crystal & space group & case & theory & remark & volume [Å³ per atom] & experiment \\
\hline
Gd₂Au₂GaP (gadolinium gold gallium phosphide) & P6̄m2, no. 187 & at 2 GPa & PET-OMat-S (machine-learned potential) & - & 21.1 & - \\
Sr₂RuO₂S₂ & Imm2, no. 44 & +2% biaxial strain in the (001) plane & r²SCAN & - & 18.8 & - \\
rock-salt VC & Fm-3m & +1% biaxial strain in the (001) plane & GFN1-xTB (tight binding) & - & 8.9 & unstrained VC (Fm-3m): volume = 9.14 Å³/atom (diffraction) \\
ordered In₀.₅Ga₀.₅Te & R3m, no. 160 & - & PBEsol+D3 & - & 30.9 & - \\
CaHfLi₂Sn₄ intermetallic & P4/mmm, no. 123 & - & rev-vdW-DF2 & - & 23.5 & - \\
K₄CuCrS₄ (potassium copper chromium sulfide) & I222, no. 23 & - & PET-OMat-S (machine-learned potential) & - & 26.4 & - \\
ordered NiGe₀.₅Si₀.₅ & Pmn2₁, no. 31 & - & GGA-PBEsol & - & 12.5 & - \\
LiZr₂S₄ (lithium zirconium sulfide) & C2/m, no. 12 & -2.4% biaxial strain in the (100) plane & GGA-PBE & - & 20.0 & - \\
ordered Cd₀.₂₅Mg₀.₇₅S₀.₅Te₀.₅ & Cmm2, no. 35 & - & GGA-PBEsol & - & 27.9 & - \\
zirconium silicate & Pmc2₁, no. 26 & - & GGA-PBE & - & 17.5 & ZrSiO4 (I41/amd): volume = 10.86 Å³/atom (diffraction) \\
H₂CdGeO₄ & Pm, no. 6 & +1% biaxial strain in the (001) plane & GGA-PBEsol & - & 9.0 & - \\
LiBiV₄O₁₂ (lithium bismuth vanadium oxide) & P1̄, no. 2 & at 5 GPa & GGA-PBEsol & - & 11.2 & - \\
Ag₂CuSn intermetallic & P6̄m2, no. 187 & - & LDA & - & 17.0 & - \\
Ga₂AlAs₃ (gallium aluminum arsenide) & P3m1, no. 156 & - & PET-MAD-S 1.6 (machine-learned potential) & - & 22.9 & - \\
CsCl-type ruthenium aluminide & - & at 4 GPa & PET-OMat-S (machine-learned potential) & - & 13.3 & RuAl (Pm-3m) at ambient pressure: volume = 13.39 Å³/atom (diffraction) \\
HfCl3 & P-31m & - & rev-vdW-DF2 & - & 23.3 & - \\
TaNbMo₃ intermetallic & R3m, no. 160 & - & r²SCAN & - & 16.5 & - \\
Y₂Mn₂S₇ (yttrium manganese sulfide) & Fd3̄m, no. 227 & - & GGA-PBEsol & - & 19.3 & - \\
B₂NSb & R3m, no. 160 & - & GGA-PBEsol & - & 11.9 & - \\
ZnPb intermetallic & R3̄m, no. 166 & - & PET-OMAD-S (machine-learned potential) & doubtful: it relaxed to a cell whose proportions differ from the given one's by over 8% & 23.5 & - \\
W₃Mn₃B₄ (tungsten manganese boride) & Amm2, no. 38 & - & GGA-PBEsol & - & 10.0 & - \\
Sc₂TaVO₈ (scandium tantalum vanadium oxide) & I4̄, no. 82 & +1.5% biaxial strain in the (001) plane & PET-MAD-S 1.6 (machine-learned potential) & - & 10.9 & - \\
fluorite-type nickel disilicide & - & +1.2% biaxial strain in the (001) plane & MACE-MPA-0 (machine-learned potential) & - & 13.6 & unstrained NiSi2 (Fm-3m): volume = 13.17 Å³/atom (diffraction) \\
W₂MoS₆ (tungsten molybdenum sulfide) & Cm, no. 8 & - & PBE+D3(BJ) & - & 17.3 & - \\